Computed values

Task: estimate the LDA+U result for a 2D slab of VCl3 (vanadium chloride).
Answer: computed E_gap 1.78 eV

Task: estimate the r2SCAN+D3(BJ) result for C12H12N2Te2 (P-1) (pressurized to 1 GPa).
Answer: longest center-to-vertex distance in the C coordination polyhedron 1.489 Å and volume change -6.989 %

Task: estimate the r²SCAN result for RuBi2O6 (ruthenium bismuth oxide) (C2/m).
Answer: shortest bond length from Bi to its first coordination sphere 2.295 Å and longest center-to-vertex distance in the Bi coordination polyhedron 2.672 Å

Task: estimate the LDA result for Cd2Hg2ZnSe5 (cadmium mercury zinc selenide) (I-4m2) (remark: doubtful: it includes the strain energy of another functional's geometry).
Answer: formation energy per atom -0.39 eV per atom

Q: What does EAM (force field) give for TaPd2Cu intermetallic (I4/mmm) (remark: doubtful: it relaxed to a cell whose proportions differ from the given one's by over 8%)?
A: The lowest Γ-point phonon frequency excluding acoustic modes (imaginary reported as negative) is 110.0 cm^-1.

Q: What does MACE-MPA-0 (machine-learned potential) give for K2NiF4-type Sr2RuO4?
A: The volume per atom is 14.1 Å^3/atom.
As measured, Sr2RuO4 (I4/mmm) has a volume of 13.55 Å³/atom (100 K, diffraction).

Task: estimate the r²SCAN result for Yb2O2S (P-3m1) (at 3 GPa).
Answer: volume per atom 15.0 Å^3/atom

Task: estimate the HSE06+BSE result for CH4N2O (Pnma).
Answer: exciton binding energy (lowest direct state) 2.669 eV, excitation energy of the lowest-lying bright excitonic state 5.182 eV and n_BSE(589 nm) 1.694

Task: estimate the SCAN+rVV10 result for Ti2SnSSe5 (Cm).
Answer: formation energy per atom -0.94 eV per atom

Task: estimate the GGA-PBEsol result for GeAs2O7 (P63/m) (lattice fixed to that of SiAs2O7).
Answer: computed E_gap 2.99 eV

Task: estimate the mBEEF result for Na2InBiI6 (sodium indium bismuth iodide) (R3) ((0001) in-plane biaxial strain of -1%).
Answer: electron band mass 0.78 m0

Task: estimate the BEEF-vdW result for BaMg2LaCo intermetallic (P4/mmm).
Answer: density of electronic states g(E) within roughly 0.2 eV on either side of the Fermi level 0.744 states/eV per atom

Task: estimate the LDA result for Ge2S3Te (P3m1).
Answer: density of electronic states g(E) within roughly 0.2 eV on either side of the Fermi level 0.365 states/eV per atom

Q: What does r2SCAN+rVV10 give for trigonal Ge2Sb2Te5?
A: The lattice parameter along the a axis is 4.216 Å, the lattice parameter c is 17.71 Å, the density is 6.252 g/cc, the average distance from each atom to its closest neighbor is 2.932 Å, the shortest bond length from Sb to its first coordination sphere is 2.996 Å and the longest center-to-vertex distance in the Sb coordination polyhedron is 3.162 Å.
When it is measured, a = 4.22, c = 17.17 Å (HCP) and the density is 6.35 g/cm³ (trigonal, single crystal, X-ray density).

Q: What does HSE give for CoPd3 intermetallic (Cmmm)?
A: The formation energy per atom is -0.28 eV per atom.

Task: estimate the PET-OMAD-S+D3(BJ) (machine-learned potential) result for NbTe4 (P4/mcc).
Answer: formation energy per atom -0.31 eV per atom

Q: What does PBEsol+DMFT give for WV2S4Se2 (P-6m2) (lattice fixed to that of WTa2S4Se2)?
A: The largest screened d-shell local moment in the paramagnetic phase is 0.593 μ_B, the highest instantaneous on-site magnetic moment of the d electrons is 1.843 μ_B and the effective mass enhancement is 1.570.

Q: What does SevenNet-0 (machine-learned potential) give for Ti5Se4 (I4/m)?
A: The formation energy per atom is -1.10 eV per atom.

Task: estimate the BEEF-vdW result for In3TiSn2O6 (indium titanium tin oxide) (C2/c) (remark: doubtful: it includes the strain energy of another functional's geometry).
Answer: formation energy per atom -1.37 eV per atom

Q: What does DD-RSH-CAM give for ScTlSe2O8 (P-3m1) (lattice fixed to that of ScTlS2O8)?
A: The computed minimum direct band gap is 7.607 eV.

Q: What does PET-OMat-S (machine-learned potential) give for La2Au3Sn6 intermetallic (I4mm)?
A: The lowest Γ-point phonon frequency excluding acoustic modes (imaginary reported as negative) is -28.11 cm^-1.

Task: estimate the r²SCAN result for Ta11Cr (Cmmm).
Answer: longest center-to-vertex distance in the Cr coordination polyhedron 2.797 Å

Task: estimate the r²SCAN result for FeCuSi (Cmcm) (at 4 GPa).
Answer: density of electronic states g(E) within roughly 0.4 eV on either side of the Fermi level 0.412 states/eV per atom and maximum atom-resolved spin moment 2.341 μ_B

Q: What does rMS-RPBEl give for Fe2TeSeS2 (Pm) (pressurized to 4 GPa)?
A: The volume per atom is 15.8 Å^3/atom.